Computed values

Crystal & Space group & System & expt. & Functional & Remark & Result \\
\hline
YSc3Pt4Bi4 & P-43m & - & - & PET-OMat-S (machine-learned potential) & - & ΔE_f -0.92 eV/atom \\
(0 0 1)-oriented clinoenstatite-type MgGeO3 surface & - & d_slab = 10.2 Å & - & PBE0@PBE & - & electron affinity (EA) 2.92 eV \\
MoFe2B4 & Immm & (001) surface, 6.3 Å film & - & r2SCAN & - & net magnetic moment μ 0.58 μB per atom \\
TiSiC2 & P6_3mc & - & - & PBE & - & calculated band gap 0.99 eV \\
Cd2STe & R3m & Va_S^× center (site 1 of 2), 32-site supercell, all Δμ = 0 relative to the elemental phases & - & PBEsol & - & formation energy E_f 2.74 eV \\
W2SSe3 & C2/m & 2D sheet, number of layers: 2 & - & r2SCAN+D3(BJ) & - & energy of cleavage 0.47 J m-2 \\
ZrTiSi2 & Pmn2_1 & - & - & PET-OMAD-S (machine-learned potential) & - & bulk modulus K 142 GPa \\
BN & P-6m2 & - & - & non-SCC DFTB+LJ (tight binding) & doubtful & effective mass of electrons 0.82 m_e \\
zinc-blende BP & F-43m & Va_B^× center, 54-atom supercell & undoped BP (zincblende, F-43m): band gap 2.1 eV (300 K) & SCAN & - & calculated widest band gap in the vicinity of the Fermi level 0.755 eV; calculated energy gap between occupied and unoccupied states 0.000 eV \\
GeSi9 & Cm & - & - & PBEsol & - & unit-cell edge length a 6.684 Å; lattice constant b 3.859 Å; unit-cell parameter c 15.89 Å \\
(11-20)-oriented CuPt-ordered InGaAs2 surface & - & d_slab = 10.6 Å & - & r2SCAN & - & electron affinity (EA) 4.13 eV \\
Hf5ZrN4 & Pm & - & - & PBE & - & ΔE_f -1.47 eV/atom \\
MgMnZn2Cl8 & - & 2D sheet & - & PBE & - & electron affinity (EA) 4.25 eV \\
MgZn2O3 & Pmm2 & Va_Zn^× center (site 1 of 3), 24-atom supercell & - & r2SCAN & - & mean outward relaxation of the nearest neighbours around the defect 0.237 Å; max. displacement of host atoms 0.284 Å \\
AlIn5PNAs3Sb & P1 & - & - & PBEsol & doubtful: it includes the strain energy of another functional's geometry & ΔE_f -0.12 eV/atom \\
LaAuAl3 & I4mm & Pd substituting for Au, 1 in 5 & - & r2SCAN & - & substitution energy E_sub -0.14 eV \\
open-framework Si (Si24) & - & - & smallest direct gap 1.39 eV (powder, optical absorption edge) & PBE0@PBE & - & calculated E_g^dir 1.759 eV \\
fluorite-type MgF2 & - & - & MgF2 (P42/mnm): volume 10.73 Å³/atom (diffraction) & PBE & - & volume per atom 10.4 Å³/atom \\
ZnTe & - & (10-10) thin film, with a thickness of about 11 Å & - & PBE & - & unit-cell edge length a 4.360 Å; lattice constant b 7.176 Å; mean distance to the closest neighbouring atom 2.624 Å; height difference Δz between the highest and lowest atoms 9.273 Å \\
α-HfNCl & - & 2D sheet, 1L nanosheet & - & r2SCAN+rVV10 & - & electron affinity (EA) 3.82 eV \\
FePt2Ni2 & R-3m & (10-11) surface, 9.1 Å film & - & PBEsol & - & mean distance to the closest neighbouring atom 2.458 Å; film thickness t from the outermost nuclear positions 7.858 Å; smallest interatomic separation 2.362 Å \\
t-ZrO2 & - & Bi_Zr center, sublattice concentration 1/8 & - & PBE & - & total spin moment per cell 1 Bohr magnetons; largest on-site spin moment 0.174 Bohr magnetons \\
InTe & P-6m2 & 2D sheet, number of layers: 2 & - & PBE+D3(BJ) & - & reciprocal of the direction-averaged inverse hole effective mass 1.084 m_e \\
SnSiC2 & P3m1 & (11-20) surface, 8.4 Å film & - & PBEsol & - & electron affinity (EA) 4.50 eV \\